{"compound": "Li2ZnCdIn2Se6", "space_group": "P1", "method": "PET-OMAD-S (machine-learned potential)", "V/N [Å³/atom]": 25.5}
{"compound": "ordered In0.5Al0.5N", "space_group": "R3m", "method": "r2SCAN", "V/N [Å³/atom]": 12.9}
{"compound": "RbNiSbF6", "space_group": "P3", "method": "CHGNet 0.3.0 (machine-learned potential)", "V/N [Å³/atom]": 18.9}
{"compound": "IrPdCuGa", "space_group": "F-43m", "method": "HSE12s", "V/N [Å³/atom]": 13.4}
{"compound": "IrPdCuAl", "space_group": "F-43m", "system": "uniaxially strained by +1% along [110]", "method": "HSE06", "V/N [Å³/atom]": 13.4}
{"compound": "Cu2MnSnOSe3", "space_group": "Cm", "method": "PBEsol", "V/N [Å³/atom]": 19.8}
{"compound": "In2Ga2BAs5", "space_group": "I-4m2", "system": "uniaxially strained by +4.5% along [110]", "method": "HISS", "V/N [Å³/atom]": 22.9}
{"compound": "FePt2Ni", "space_group": "P4/mmm", "system": "uniaxially strained by -2.25% along [001]", "method": "rev-vdW-DF2", "V/N [Å³/atom]": 13.4}
{"compound": "ZrHf2S2Se4", "space_group": "P3m1", "method": "SCAN+rVV10", "V/N [Å³/atom]": 24.3}
{"compound": "CsSbTeO6", "space_group": "P312", "method": "PBEsol", "V/N [Å³/atom]": 18.1}
{"compound": "CaAl4As4Se", "space_group": "R3m", "method": "LDA", "V/N [Å³/atom]": 24.2}
{"compound": "Co2B", "space_group": "I4/mcm", "system": "+0.8% biaxial strain parallel to (001)", "lab value": "unstrained Co2B (I4/mcm): volume 8.85 Å³/atom (diffraction)", "method": "PBEsol", "V/N [Å³/atom]": 8.4}
{"compound": "MgBeSbH", "space_group": "P3m1", "method": "HSE12", "V/N [Å³/atom]": 15.3}
{"compound": "LiCo2GaS4", "space_group": "I-42m", "method": "r2SCAN", "V/N [Å³/atom]": 19.0}
{"compound": "PbCd3SSe3", "space_group": "Pmm2", "method": "OFR2", "V/N [Å³/atom]": 29.6}
{"compound": "CaPtAs2O8", "space_group": "C2/m", "method": "r2SCAN", "V/N [Å³/atom]": 13.0}